Calculated properties

According to r²SCAN and r²SCAN+rVV10, SrSe3 (space group P-421m) has a static k value of 16.1.
According to r²SCAN, Sr2NF (strontium nitride fluoride) (space group Fd-3m) has a static k value of 21.0.
According to r²SCAN and r²SCAN+rVV10, SbSe2 (space group C2/m) has a static k value of 96.4.
At the r²SCAN and HSE06 level, BaMn2O4(O2)2 (space group Fddd) shows a static k value of 11.3.
According to r²SCAN, Mg2ScTaO6 (space group R3) has a static k value of 17.9.
At the r²SCAN and r²SCAN+rVV10 level, ordered InAs0.25P0.75 (space group P-43m) shows a static k value of 13.1.
At the r²SCAN and r²SCAN+rVV10 level, Ag3NbTe2Se2 (space group Cmm2) shows a static k value of 6.8.
At the r²SCAN level, ordered CuIn0.5Ga0.5S2 (space group I-4) shows a static k value of 10.5.
At the r²SCAN level, Cs2In2(Te4O10)(TeO3)2 (space group P-1) shows a static k value of 9.4.
At the r²SCAN and r²SCAN+rVV10 level, AgAuAl2Te4 (space group I-42m) shows a static k value of 11.3.
At the r²SCAN and HSE06 level, LaCu2O4 (space group C2/c) shows a static k value of 13.5.
At the r²SCAN level, BaSnF6 (barium hexafluorostannate) (space group R-3) shows a static k value of 8.6.
At the r²SCAN+U and HSE06 level, Ni7(TeO3)6Cl2 (space group R-3) shows a static k value of 7.8.
According to r²SCAN and r²SCAN+rVV10, BiSbTeSe2 (space group R3m) has a static k value of 76.5. As measured, BiSbTeSe2 (alloy, R-3m) has a static permittivity of 200 (in the basal plane, Drude-Lorentz fit of far-infrared reflectivity).
According to r²SCAN and r²SCAN+rVV10, In2HfF6 (space group P-3m1) (remark: has imaginary modes) has a static k value of 10.0.
At the r²SCAN level, Ca3Ga2O6 (space group I4/mmm) shows a static k value of 33.2.
According to r²SCAN, calcium-ferrite-type CaGa2O4 (space group Pnma) has a static k value of 14.4. When CaGa2O4 (phase not stated) is measured, the static permittivity is 10.6 (ceramic, microwave frequency, sintered at 1275 C).
At the r²SCAN+rVV10 and PBEsol+U level, Lu2MnSe4 (space group Fd-3m) shows a static k value of 13.5.
According to r²SCAN+U and HSE06, Y2Co(SO4)2(TeO3)2 (space group P-1) has a static k value of 8.6.
At the r²SCAN and r²SCAN+rVV10 level, Ca3SbP (space group Pnma) shows a static k value of 19.0.
According to r²SCAN+U and HSE06, BaMo2F8 (space group Immm) has a static k value of 6.8.
At the r²SCAN and r²SCAN+rVV10 level, ordered Ba0.25Sr0.25Ca0.5Se (space group P2/m) shows a static k value of 11.2.
At the r²SCAN level, Cu2ZrSe3 (space group C2/m) shows a static k value of 16.0.
According to r²SCAN, Ag2SiS3 (space group Cc) has a static k value of 9.2.
At the r²SCAN level, CaAlSiH (space group P3m1) shows a static k value of 20.8.
At the r²SCAN level, indium vanadate-III shows a static k value of 8.9.
At the r²SCAN level, Sm2O2(CN2) (space group P-3m1) shows a static k value of 11.0.
At the r²SCAN level, GaO (gallium monoxide) (space group Immm) shows a static k value of 15.2.
According to r²SCAN+U and HSE06, GaVF6 (space group R-3) has a static k value of 6.1.
At the r²SCAN level, MgAl2GeN4 (space group I-42m) shows a static k value of 8.3.
At the r²SCAN+U and HSE06 level, ScHfWO6 (space group P42nm) shows a static k value of 34.6.
At the r²SCAN and HSE06 level, Ca3Gd4O9 (space group R3) shows a static k value of 24.8.